Simulation summary

orthorhombic AgYLiP2 [Pmmm] (+2% uniaxial deformation along [010]) was studied in PBEsol, where its a-axis length equals 3.835 Å, its b-axis lattice constant equals 3.984 Å, its c equals 5.519 Å, its mass density equals 5.232 g cm⁻³, its mean nearest-neighbor separation equals 2.502 Å and its shortest P–neighbor distance in the first coordination shell equals 2.203 Å.
Within PBEsol, trigonal Ti2ZrBa3O9 [P-3m1] is found to have an a-axis length of 5.726 Å, a c of 7.021 Å, a mass density of 6.189 g cm⁻³ and a mean nearest-neighbor separation of 2.162 Å.
orthorhombic ZrHfGe2O8 [Pmmm] (ε_biax = +2% in the (001) plane) was studied in PBE, where its a-axis length equals 3.154 Å, its b-axis lattice constant equals 6.801 Å, its c equals 6.671 Å, its mass density equals 6.302 g cm⁻³, its mean nearest-neighbor separation equals 2.016 Å and its shortest Hf–neighbor distance in the first coordination shell equals 2.036 Å.
InGa2Al3Sb6 [P31m] (-2.4% uniaxial strain along [0001]) was studied in PBE, where its a-axis length equals 7.701 Å, its c equals 7.106 Å, its mass density equals 4.849 g cm⁻³, its mean nearest-neighbor separation equals 2.682 Å, its shortest In–neighbor distance in the first coordination shell equals 2.822 Å and its longest In–neighbour distance in the first coordination sphere equals 2.834 Å.
tetragonal yttrium orthotantalate [P-4m2] (under 2.5 GPa) was studied in PBEsol, where its a-axis length equals 3.544 Å, its c equals 5.301 Å, its mass density equals 8.324 g cm⁻³ and its mean nearest-neighbor separation equals 2.096 Å. In the lab, YTaO4 (phase not stated) at ambient pressure shows a density of 7.5 g/cm³ (Nb-activated phosphor).
Within rVV10, monoclinic Si2CGe [Cm] is found to have an a-axis length of 14.96 Å, a b-axis lattice constant of 3.193 Å, a c of 6.269 Å, a mass density of 3.199 g cm⁻³, a mean nearest-neighbor separation of 1.976 Å and a ∠(a, c) of the conventional cell of 102.5 deg.
Within PBE, beta-quartz silicon(IV) oxide (under 10 GPa) is found to have an a-axis length of 4.979 Å, a c of 5.552 Å, a mass density of 2.510 g cm⁻³, a mean nearest-neighbor separation of 1.608 Å, a shortest O–neighbor distance in the first coordination shell of 1.608 Å and a longest O–neighbour distance in the first coordination sphere of 1.608 Å. As measured, SiO2 (β-quartz, P6222) at ambient pressure has a = 4.997, c = 5.455 Å (high-temperature phase) and a density of 2.53 g/cm³.
hexagonal SnIn [P63/mmc] was studied in PBEsol, where its a-axis length equals 4.398 Å, its c equals 6.722 Å, its mass density equals 6.887 g cm⁻³, its mean nearest-neighbor separation equals 3.045 Å, its shortest Sn–neighbor distance in the first coordination shell equals 3.045 Å and its longest Sn–neighbour distance in the first coordination sphere equals 3.045 Å.
MnFeSiO4 [P212121] was studied in PBE+U, where its a-axis length equals 4.934 Å, its b-axis lattice constant equals 6.252 Å and its c equals 10.61 Å.
Within r2SCAN, Cd2TiSnO6 [R3] (-0.8% biaxial strain in the (0001) plane) is found to have an a-axis length of 5.344 Å, a c of 15.09 Å, a mass density of 6.506 g cm⁻³, a mean nearest-neighbor separation of 2.023 Å, a shortest O–neighbor distance in the first coordination shell of 1.914 Å and a longest O–neighbour distance in the first coordination sphere of 2.397 Å.
Within PBE, delta′-Ti2N [I41/amd] (-0.8% biaxial strain in the (001) plane) is found to have an a-axis length of 4.115 Å, a c of 8.915 Å, a mass density of 4.828 g cm⁻³, a mean nearest-neighbor separation of 2.058 Å, a shortest N–neighbor distance in the first coordination shell of 2.058 Å and a longest N–neighbour distance in the first coordination sphere of 2.065 Å. Measurements on unstrained Ti2N (P42/mnm) find a density of 4.91 g/cm³ (X-ray density). Measurements on unstrained Ti2N (tetragonal ordered, I41/amd) find a = 4.226, c = 8.452 Å (annealed at 800 K).
Within PBE, monoclinic In2Sc3N5 [C2/m] (-1.5% uniaxial deformation along [001]) is found to have an a-axis length of 10.68 Å, a b-axis lattice constant of 3.269 Å, a c of 7.837 Å, a mass density of 6.025 g cm⁻³, a mean nearest-neighbor separation of 2.249 Å and a shortest N–neighbor distance in the first coordination shell of 2.223 Å.
orthorhombic antimony sulphoiodide [Pnma] was studied in PBE+D3(BJ), where its a-axis length equals 8.433 Å, its b-axis lattice constant equals 4.057 Å, its c equals 10.10 Å, its mass density equals 5.395 g cm⁻³, its mean nearest-neighbor separation equals 2.711 Å and its shortest Sb–neighbor distance in the first coordination shell equals 2.507 Å. When it is measured, a = 8.52, b = 4.1, c = 10.13 Å (diffraction, on the paper's own axes) and the density is 5.33 g/cm³ (308 K, X-ray).
Within rev-vdW-DF2, PbBr2 [Cmce] (-0.5% biaxial strain in the (001) plane) is found to have an a-axis length of 4.438 Å, a b-axis lattice constant of 7.504 Å, a c of 13.06 Å, a mass density of 5.606 g cm⁻³, a mean nearest-neighbor separation of 3.048 Å and a shortest Pb–neighbor distance in the first coordination shell of 3.048 Å. In the lab, unstrained PbBr2 (Pnma) shows a density of 6.66 g/cm³ (given as specific gravity).
Within PBEsol, tetragonal Li2NaRbCl6 [P4/mmm] (under 4.5 GPa) is found to have an a-axis length of 4.623 Å, a c of 9.183 Å, a mass density of 2.835 g cm⁻³ and a mean nearest-neighbor separation of 2.478 Å.
Within rVV10, hexagonal GST147 [P-3m1] (ε_biax = +1% in the (0001) plane) is found to have an a-axis length of 4.421 Å, a c of 23.69 Å, a mass density of 6.016 g cm⁻³, a mean nearest-neighbor separation of 3.084 Å, a shortest Ge–neighbor distance in the first coordination shell of 3.070 Å and a longest Ge–neighbour distance in the first coordination sphere of 3.070 Å. Experimentally, unstrained GeSb4Te7 (hexagonal, P-3m1) has a = 4.21, c = 23.65 Å. Experimentally, unstrained GeSb4Te7 (trigonal, P-3m1) has a density of 6.503 g/cm³ (calculated from lattice parameters).
trigonal NiCo4Fe [P3m1] was studied in PBEsol, where its a-axis length equals 2.465 Å, its c equals 12.06 Å, its mass density equals 9.163 g cm⁻³, its mean nearest-neighbor separation equals 2.441 Å, its shortest Co–neighbor distance in the first coordination shell equals 2.429 Å and its longest Co–neighbour distance in the first coordination sphere equals 2.514 Å.
Nb3Mo3C4 [P4mm] (+1.6% biaxial strain in the (001) plane) was studied in r2SCAN, where its a-axis length equals 3.183 Å, its c equals 12.41 Å, its mass density equals 8.113 g cm⁻³, its mean nearest-neighbor separation equals 2.089 Å, its shortest Nb–neighbor distance in the first coordination shell equals 2.105 Å and its longest Nb–neighbour distance in the first coordination sphere equals 2.252 Å.
Within PBEsol, 2H-carborundum [P63mc] (ε_biax = +1% in the (0001) plane) is found to have an a-axis length of 3.108 Å, a c of 5.040 Å, a mass density of 3.157 g cm⁻³, a mean nearest-neighbor separation of 1.898 Å, a shortest Si–neighbor distance in the first coordination shell of 1.898 Å and a longest Si–neighbour distance in the first coordination sphere of 1.901 Å. Experiment gives unstrained SiC (2H wurtzite, P63mc) a density of 3.2 g/cm³ (single crystal, X-ray density, X-ray diffraction). Experiment gives unstrained SiC (2H, P63mc) a = 3.08 Å (approximate value).
Within PBEsol, hexagonal rubidium graphite [P6/mmm] (ε_biax = -2% in the (0001) plane) is found to have an a-axis length of 4.859 Å, a mass density of 2.606 g cm⁻³, a mean nearest-neighbor separation of 1.597 Å, a shortest Rb–neighbor distance in the first coordination shell of 3.157 Å, a longest Rb–neighbour distance in the first coordination sphere of 3.157 Å and a perpendicular strain ε⊥ along the (0001) normal of 1.645 %.
Within r2SCAN, monoclinic VNb2TaO10 [Pm] is found to have an a-axis length of 3.825 Å, a b-axis lattice constant of 3.773 Å, a c of 12.85 Å, a mass density of 5.173 g cm⁻³, a mean nearest-neighbor separation of 1.862 Å and a ∠(a, c) of the conventional cell of 91.42 deg.
Sr2NdIn [Fm-3m] was studied in PBE, where its a-axis length equals 8.467 Å, its mass density equals 4.753 g cm⁻³ and its mean nearest-neighbor separation equals 3.666 Å.
Within PBEsol, rhombohedral Zn2SSe [R3m] (under 3 GPa) is found to have an a-axis length of 3.833 Å, a c of 18.81 Å, a mass density of 5.033 g cm⁻³, a mean nearest-neighbor separation of 2.319 Å, a shortest Zn–neighbor distance in the first coordination shell of 2.287 Å and a longest Zn–neighbour distance in the first coordination sphere of 2.408 Å.
Within PBE, Mg3Zn4O7 [R3m] (-1% biaxial strain in the (11-20) plane) is found to have an a-axis length of 3.251 Å, a c of 55.37 Å, a mass density of 4.349 g cm⁻³, a mean nearest-neighbor separation of 1.988 Å, a shortest Zn–neighbor distance in the first coordination shell of 1.993 Å and a longest Zn–neighbour distance in the first coordination sphere of 2.002 Å.